Formula; Symmetry; Case; Functional; Remark; Result; experimental value
hexagonal indium gallium selenide InGaSe2; P-6m2; -; PBE+D3(BJ); -; volume 26.9 A^3/atom; -
hexagonal titanium molybdenum sulfide TiMoS4; P-6m2; -; PBE+D3(BJ); -; "ρ_calc 4.248 g cm⁻³; average distance from each atom to its closest neighbor 2.408 Å; unit-cell parameter a 3.217 Å; cell length c 11.87 Å; mean bond length between the Ti site and its 6 nearest neighbours 2.404 Å"; -
PbZrO3; Amm2; -0.5% biaxial strain in the (010) plane; PBEsol; -; volume 14.4 A^3/atom; unstrained PbZrO3 (Amm2): volume 14.36 Å³/atom (diffraction)
tetragonal indium scandium aluminum nitride InSc2AlN4; P-4m2; uniaxially strained by -2.25% along [100], zero transverse strain; GLLB-SC; -; theoretical electronic band gap 3.15 eV; -
In3AlN4; Pm; -1.5% biaxial strain in the (100) plane; PBE0@PBE; -; theoretical electronic band gap 1.98 eV; -
MnP-type NiSi; Pnma; under 1.5 GPa pressure; PBEsol; -; volume 11.7 A^3/atom; NiSi (Pnma) at ambient pressure: volume 12.15 Å³/atom (diffraction)
spinel CdIn2O4; Fd-3m; +0.75% biaxial strain in the (110) plane; PBE; doubtful; mh* (harmonic average over directions) 1.696 m0; -
LiCuS; P63/mmc; -; PBE; doubtful; "average electronic part of the relative permittivity 8.459; directionally averaged long-wavelength refractive index 2.908"; -
hexagonal zinc oxide ZnO; P63mc; -; PBEsol; -; "ρ_calc 5.702 g cm⁻³; average distance from each atom to its closest neighbor 1.974 Å; unit-cell parameter a 3.227 Å; cell length c 21.02 Å; mean bond length between the O site and its 4 nearest neighbours 1.974 Å"; ZnO (hexagonal, P63mc): density 5606 kg/m³ (293 K)
YTiGe; P4/nmm; -; revPBE; doubtful: it includes the strain energy of another functional's geometry; enthalpy of formation -0.68 eV per atom; -
tetragonal scandium niobium oxide ScNbO4; P-4m2; -; SevenNet-0 (machine-learned potential); -; volume 10.7 A^3/atom; -
rhombohedral magnesium scandium gallium oxide MgScGaO4; R3m; -; LDA; -; mh* (harmonic average over directions) 1.405 m0; -
orthorhombic indium gallium aluminum arsenide In2GaAlAs4; Pmm2; ε_biax = -0.8% in the (100) plane; PBE+D4; -; electron effective mass 0.03 m0; -
LiCoNbO4; P4322; -; LDA; -; magnetic moment per atom 0.43 μB per atom; -
HfVSe4; Cmmm; -; PBEsol; -; "ρ_calc 6.614 g cm⁻³; average distance from each atom to its closest neighbor 2.498 Å; unit-cell parameter a 8.653 Å; lattice parameter b 8.771 Å; cell length c 3.608 Å; mean bond length between the Se site and its 3 nearest neighbours 2.545 Å"; -
hexagonal tungsten vanadium sulfide WVS4; P-6m2; ε_biax = -1.5% in the (10-10) plane; PBE+D3(BJ); -; volume 16.5 A^3/atom; -